When TiSn in #194 is calculated with PBEsol, the lowest zone-centre optic mode frequency (negative when imaginary) is 118.8 cm-1.
When TaCuAg2Te4 in P-42m (6 GPa) is calculated with r²SCANh, the computed band gap is 1.58 eV.
We ran PET-OMAD-S (machine-learned potential) on HfZrGe$_{2}$ in #123 and found that its cell volume per atom is 19.5 Å³ per atom.
When wurtsalt ZnZrN$_{2}$ (biaxial ε$_{∥}$ = -1.5%, (0001) plane) is calculated with PET-MAD-S 1.6 (machine-learned potential), the cell volume per atom is 12.0 Å³ per atom.
When SnCd4Se2Te3 in R3m is calculated with PBEsol, the formation enthalpy is -0.35 eV atom⁻¹.
When Ga$_{2}$AlN$_{2}$As in #8 is calculated with PET-OMAD-S (machine-learned potential), the lowest zone-centre optic mode frequency (negative when imaginary) is 121.1 cm-1.
When Sr$_{5}$CaAg$_{4}$Hg$_{2}$ in #12 is calculated with LDA, the near-Fermi-level density of states (DOS, window half-width ≈ 0.4 eV) is 0.675 states/eV per atom.
When Ni$_{3}$In$_{2}$Sn in #191 is calculated with RPA@r²SCAN, the formation enthalpy is -0.22 eV atom⁻¹.
When RhGaS in #31 (+2% uniaxial deformation along [010], cell otherwise fixed) is calculated with PBEsol, the lowest zone-centre optic mode frequency (negative when imaginary) is 81.78 cm-1.
When orthorhombic PtSi in Pnma (+4.5% shear strain between [010] and [100]) is calculated with r²SCAN+SOC, the near-Fermi-level density of states (DOS, window half-width ≈ 0.2 eV) is 0.236 states/eV per atom, the E(ε) − E(0) is 4.931 meV/atom and the shear component of the stress tensor is 2.275 GPa.
When Zr$_{3}$SSe$_{5}$ in #156 is calculated with PET-OMAD-S+D3(BJ) (machine-learned potential), the lowest zone-centre optic mode frequency (negative when imaginary) is 32.58 cm-1.
As measured, SbNbO4 (Pna21) has a band gap of 3.1 eV (powder). We ran r²SCAN+D3(BJ)-ATM on SbNbO$_{4}$ in #88 and found that its computed band gap is 2.06 eV.
We ran r2SCAN on BaAlSb$_{2}$O$_{8}$ in #164 and found that its computed band gap is 0.00 eV.
When LaCeIr2Ga6 in Amm2 is calculated with HSE06, the near-Fermi-level density of states (DOS, window half-width ≈ 0.2 eV) is 0.586 states/eV per atom.
We ran r2SCAN on Sr4HfGe3O12 in P-1 and found that its elastic Debye temperature θ$_{D}$ is 611.0 K.
Experiment gives unstrained YNbO4 (C2/c) a band gap of 4.1 eV (powder, absorption edge and luminescence excitation). We ran HISS on yttrium niobate (YNbO$_{4}$) in #13 (uniaxial [100] strain of -2.4%) and found that its computed E$_{g}$ (direct) is 6.261 eV, its E(ε) − E(0) is 5.855 meV/atom and its axial stress under uniaxial loading (tensile positive) is -6.403 GPa.